{"compound": "Rh₂Cu₃", "space_group": "#139", "system": "4 GPa", "method": "HISS", "remark": "doubtful: it relaxed to a cell whose proportions differ from the given one's by over 8%", "computed band gap [eV]": 0.00}
{"compound": "YNbO4", "space_group": "P2/c", "method": "DD-r2SCANH", "computed band gap [eV]": 5.88, "experiment": "YNbO4 (monoclinic fergusonite, C2/c): band gap 4.55 eV (powder, UV-vis diffuse reflectance)"}
{"compound": "Ba₃In₄O₉", "space_group": "#146", "method": "optB86b-vdW", "computed band gap [eV]": 1.74}
{"compound": "CaGeS₂", "space_group": "#6", "system": "in the CaGeSe₂ lattice", "method": "HSE06", "computed band gap [eV]": 1.37}
{"compound": "CuCrO₂", "space_group": "#63", "method": "DD-r2SCANH", "computed band gap [eV]": 2.93, "experiment": "CuCrO2 (R-3m): band gap 3.2 eV"}
{"compound": "MgLaZn2Cd", "space_group": "I-4m2", "method": "HISS", "computed band gap [eV]": 0.00}
{"compound": "MgZn2S3", "space_group": "P3m1", "method": "rSCAN", "computed band gap [eV]": 2.90}
{"compound": "ordered Ba₀.₅Sr₀.₅Al₂S₂Se₂", "space_group": "#21", "system": "6 GPa", "method": "r²SCAN", "computed band gap [eV]": 3.67}
{"compound": "Mo₄AlPt₃", "space_group": "#38", "method": "HSE06", "computed band gap [eV]": 0.00}
{"compound": "AlSiS", "space_group": "#166", "system": "+1.5% biaxial strain parallel to (0001)", "method": "DD-PBE0", "computed band gap [eV]": 1.92}
{"compound": "monoclinic Cu2SiS3", "space_group": "Cc", "method": "evGW0@r2SCAN", "computed band gap [eV]": 2.11, "experiment": "band gap 2.56 eV (powder)"}
{"compound": "IrRu", "space_group": "#166", "method": "r²SCAN", "computed band gap [eV]": 0.00}